DFT results

beta-PdZn(110) slab (P4/mmm, no. 123); r²SCAN+rVV10; work function 4.50 eV
Ba₂Zn(PO₄)₂(001) slab (C2/m, no. 12); r2SCAN; surface energy γ 0.38 J m-2
ZnAlON (Pmc2₁, no. 26); r²SCANh; volume per atom 11.0 Å³/atom
Y₂SiSe (I4₁/amd, no. 141); r2SCAN (remark: 87% if the elements aren't told apart); Wulff area fraction of the main facet family 56 %
La3PbSn6 (Cmmm), interstitial P; r2SCAN (remark: with the framework broken); binding energy of a single interstitial P atom -0.14 eV
CeRuAsN (P4/nmm, no. 129); r²SCAN+rVV10; net magnetization 0.00 Bohr magnetons per atom
layered perovskite Li₂SrTa₂O₇ (I4/mmm, no. 139); HSE06; calculated direct band gap 4.16 eV; calculated E_gap with SO coupling 3.68 eV; vs lab value: band gap = 3.9 eV (powder, diffuse reflectance); Li2SrTa2O7 (Cmcm): optical gap = 3.9 eV (roughly, at an unstated temperature, by diffuse reflectance, on a powder)
Hf₄RhCu (Cmmm, no. 65); r²SCAN+rVV10; net magnetization 0.00 Bohr magnetons per atom
InMoO4 (Cmmm); r²SCAN+rVV10; volume per atom 11.9 Å³/atom
BaRhAl₄ (Pmma, no. 51); r2SCAN; lowest energy change on exchanging the positions of two dissimilar atoms 1.75 eV
thallium(III) fluoride (Pnma, no. 62); r2SCAN; volume per atom 12.5 Å³/atom; vs lab value: volume = 12.25 Å³/atom (diffraction)
Ti₇Nb₈AgC₁₆ (P-1, no. 2); r2SCAN; net magnetization 0.00 Bohr magnetons per atom
Chevrel-phase DyMo₆Se₈(11-20) slab; the study of adsorption in HSE06 (starting from r²SCAN's structures); HSE06 adsorption energy of H 0.01 eV
Ti4N (Cmmm); r2SCAN; surface energy of the most stable facet and termination in the N-rich limit 2.09 J m-2
BaCdSb₂ (Pnma, no. 62); r²SCAN+rVV10; net magnetization 0.00 Bohr magnetons per atom
La2YO3 (C2/m); r²SCAN+rVV10; net magnetization 0.00 Bohr magnetons per atom
YSc₂N₃ (P-3m1, no. 164); r2SCAN; ρ_calc 4.91 g/cc; decomposition energy (negative if stable) 55 meV per atom; crystal binding energy relative to isolated atoms 6.47 eV atom⁻¹
HfSe₂Br₂ (C2/m, no. 12); r²SCAN+rVV10; shear modulus 15 GPa; modulus of elasticity 38 GPa
V₄Pd₅ (Immm, no. 71); r2SCAN; highest magnetic moment on any atom 1.93 Bohr magnetons; saturation magnetisation μ_0M_s 0.00 T; abs((N_↑ − N_↓)/(N_↑ + N_↓)) at E_F 0.00 %; magnetic energy difference ΔE = E_other − E_FM (lowest-energy other order) -117 meV per magnetic atom
chromium aluminum carbide MAX phase, neutral aluminum vacancy defect (Vac_{Al}); r2SCAN; net magnetic moment of the vacancy supercell relative to the pristine supercell 0.83 Bohr magnetons
W₃Si₄(001) slab (I4/mmm, no. 139); r²SCAN+rVV10; surface energy γ 2.92 J m-2
Al4GeO8 (C2/m), interstitial Au; r²SCAN, against HSE06's band edges; donor CTL below the CB minimum 1.15 eV; distance of the deepest charge transition level from the closer band edge 1.40 eV; acceptor level position above E_v 4.80 eV
Ta2GaC MAX phase (P63/mmc), no spin; r2SCAN; formation energy per atom -0.58 eV atom⁻¹
spinel cobalt manganite; r²SCAN+U+rVV10; compression modulus 161 GPa
arsenic pentoxide (P2₁2₁2₁, no. 19); r2SCAN; ρ_calc 4.45 g/cc; decomposition energy (negative if stable) -141 meV per atom; crystal binding energy relative to isolated atoms 4.01 eV atom⁻¹; vs lab value: cohesive energy = 4.32 eV per atom; As2O5 (phase not stated): density = 4.32 g/cm³ (amorphous powder)
KMgAs (P4/nmm); r²SCAN+rVV10; shear modulus 20 GPa; modulus of elasticity 51 GPa
SrAu2(SO4)4 (Fddd); HSE06; calculated band gap 3.63 eV
praseodymium arsenate (I4₁/a, no. 88); HSE06 (on a learned potential's structures, which DFT didn't relax again where its forces were small, with any size correction from that potential's own relaxations, and in HSE06's lattice); copper interstitial migration energy along the most favorable pathway (HSE06) 1.295 eV
Zn2Ni3SbO8 (C2/m); HSE06; net magnetization 0.00 Bohr magnetons per atom
Ge₅Te₆ (C2/m, no. 12); HSE06; calculated band gap 0.00 eV
2H-tungsten disulfide; HSE06; calculated direct band gap 2.24 eV; calculated E_gap with SO coupling 1.52 eV; vs lab value: smallest direct gap = 1.97 eV (roughly, as the A exciton's energy, at an unstated temperature, by spectroscopic ellipsometry, on exfoliated multilayer flakes), band gap = 1.4 eV (layered van der Waals crystal, 300 K, ionic liquid-gated ambipolar transistor transfer curves)
In₂SnS₄ (C2/m, no. 12); HSE06 with spin-orbit coupling where it matters, at 300 K; HSE06 hole DOS mass 1.24 m₀